In the lab, Ba3Cr2O8 (hexagonal, R-3m) shows a density of 5.25 g/cm³ (298 K). With r²SCAN, we obtain for monoclinic Ba3Cr2O8 in C2 a mass per unit volume of 5.24 g/cm^3, an energy above the convex hull of competing phases of -37 meV per atom and a cohesive energy (E_coh) of 5.48 eV/atom.
With r²SCAN, we obtain for trigonal Ba3O9Pa2Sr in P-3m1 a magnetization M of 0.00 Bohr magnetons per atom.
Calculations on LuY2BiO6 in R3 with HSE06 yield a cell volume per atom of 14.7 Å³/atom.
With HSE06, we obtain for tetragonal HgO6Sr2W in I4/m a calculated energy gap of 3.29 eV.
Calculations on tetragonal IrMn2Pt in I4/mmm with GGA-PBE yield a largest local moment of 3.24 Bohr magnetons, a net magnetization of 0.00 T, an abs((N_↑ − N_↓)/(N_↑ + N_↓)) at EF of 0.0 % and a magnetic energy difference ΔE = E_other − EFM (lowest-energy other order) of -388 meV per magnetic atom.
Calculations on Li4Ni2GaGe2 in P3m1 with r²SCAN yield a cell volume per atom of 12.7 Å³/atom.
Experimentally, Cs2TeCl6 (Fm-3m) has a density of 3.49 g/cm³ (K2PtCl6 type, 298 K, pycnometry in toluene). Calculations on vacancy-ordered double perovskite Cs2TeCl6 in Fm-3m with r2SCAN+rVV10 yield a mass per unit volume of 3.60 g/cm^3, an energy above the convex hull of competing phases of -107 meV per atom and a cohesive energy (E_coh) of 2.94 eV/atom.
Calculations on rhombohedral Au3K2Lu5O10 in R-3m with r2SCAN+rVV10 yield a magnetization M of 0.00 Bohr magnetons per atom.
Calculations on monoclinic Gd3S7Sc2 in C2/m with r²SCAN yield a cell volume per atom of 21.6 Å³/atom.
With GGA-PBE, we obtain for cubic Ag2GaMg in Fm-3m a shear modulus of 19 GPa and an E-modulus of 52 GPa.
With HSEsol, we obtain for orthorhombic O3Tl2Zr in Cmcm a calculated energy gap of 2.76 eV.
In experiments on CuSCN (P63mc), the band gap is 3.6 eV. With GGA-PBE, we obtain for CuSCN in P63mc a calculated energy gap of 2.09 eV.
With HSE06, we obtain for rhombohedral BaHfSb2 in R-3m a magnetization M of 0.00 Bohr magnetons per atom.
With r²SCAN, we obtain for trigonal H6LaNaSr in P3 a cell volume per atom of 13.9 Å³/atom.
With r²SCAN, we obtain for monoclinic LaN3W in C2/c a mass per unit volume of 5.98 g/cm^3, an energy above the convex hull of competing phases of 129 meV per atom and a cohesive energy (E_coh) of 6.34 eV/atom.
With QSGW, we obtain for orthorhombic ordered Rb0.5K0.5O in Imm2 a lowest direct quasiparticle bandgap at the QSGW level of 6.81 eV.
With r2SCAN+rVV10, we obtain for NaAgPdF6 in P312 a magnetization M of 0.00 Bohr magnetons per atom.
Calculations on KBeAs in P213 with HSE06 yield a calculated minimum direct band gap of 2.05 eV.
Calculations on cubic CaH3Ni in Pm-3m with the RPA on formation and cohesion (on PBE's orbitals) yield a RPA formation energy of -0.39 eV/atom and an atomisation energy per atom within the random phase approximation (RPA) of 2.90 eV/atom.
With r²SCAN, we obtain for K2LiLuF6 in Fm-3m a cell volume per atom of 14.3 Å³/atom.
Calculations on hexagonal CsO3S in P63mc with GGA-PBE yield a magnetization M of 0.00 Bohr magnetons per atom.
Calculations on monoclinic AuCu2F8K in C2/m (bands: r2scan) with r²SCAN yield a frontier d bandwidth Wd of 1.43 eV, a t_max (frontier d bands) of 0.193 eV, a number of dimensions spanned by the strong hopping paths of 2 and an energy spread of the frontier d-orbital levels of 0.00 eV.
With r²SCAN, we obtain for monoclinic AsClCu2O4 in P21/m a mass per unit volume of 4.45 g/cm^3, an energy above the convex hull of competing phases of 36 meV per atom and a cohesive energy (E_coh) of 3.90 eV/atom.
With r2SCAN+U, we obtain for orthorhombic F2FeO2Sn in Pmn21 a largest local moment of 3.42 Bohr magnetons, a net magnetization of 0.00 T and a magnetic energy difference ΔE = E_other − EFM (lowest-energy other order) of -10 meV per magnetic atom.
Calculations on ThCoSi3 in I4mm with r²SCAN yield a mass per unit volume of 7.63 g/cm^3, an energy above the convex hull of competing phases of -20 meV per atom, a cohesive energy (E_coh) of 5.57 eV/atom and a DOS at EF of 0.31 per eV per atom.
Calculations on rhombohedral CO2 in R-3c with r²SCAN yield an enthalpy of formation of -0.67 eV/atom.
With GGA-PBE, we obtain for orthorhombic PtSSn in Pmn21 an enthalpy of formation of -0.55 eV/atom.
Calculations on Li8GeO6 in R-3 with r²SCAN yield an enthalpy of formation of -2.02 eV/atom.
With r2SCAN+rVV10, we obtain for tetragonal CuNa2Te2 in I4/mmm a cell volume per atom of 26.0 Å³/atom.
Calculations on orthorhombic Br2ClCrCs in Pbcn with r2SCAN+rVV10 yield an enthalpy of formation of -1.61 eV/atom.
With r2SCAN+U, we obtain for tetragonal F3FeK in I4/mcm a mass per unit volume of 3.60 g/cm^3 and an energy above the convex hull of competing phases of -25 meV per atom.
Calculations on tetragonal Co2KLaO5 in P4/mmm with r2SCAN+U yield a largest local moment of 2.71 Bohr magnetons, a net magnetization of 0.00 T and a magnetic energy difference ΔE = E_other − EFM (lowest-energy other order) of -348 meV per magnetic atom.